Computed values

hcp Zn (space group P63/mmc) (at 2 GPa) was studied in vdW-DF-cx, where its average volume per atom equals 13.5 A^3/atom. Experiment gives Zn (P63/mmc) at ambient pressure a volume of 15.21 Å³/atom (diffraction).